Benchmark for Ba3SrTa2O9 (P63/mmc)

### Lattice constant c
| source | value | notes |
|---|---|---|
| measured | 15.32 Å | diffraction |
| r2SCAN | 15.9 Å | calculated |

### Lattice constant a
| source | value | notes |
|---|---|---|
| measured | 6.079 Å | diffraction |
| r2SCAN | 6.027 Å | calculated |

### Volume
| source | value | notes |
|---|---|---|
| measured | 16.34 Å³/atom | diffraction |
| r2SCAN | 16.61 Å³/atom | calculated |
| PBEsol | 16.4 Å³/atom | calculated |
| PET-OMAD-S+D3(BJ) (machine-learned potential) | 15.97 Å³/atom | calculated |
| MACE-MPA-0 (machine-learned potential) | 17.13 Å³/atom | calculated |
| HSE06 | 16.63 Å³/atom | calculated |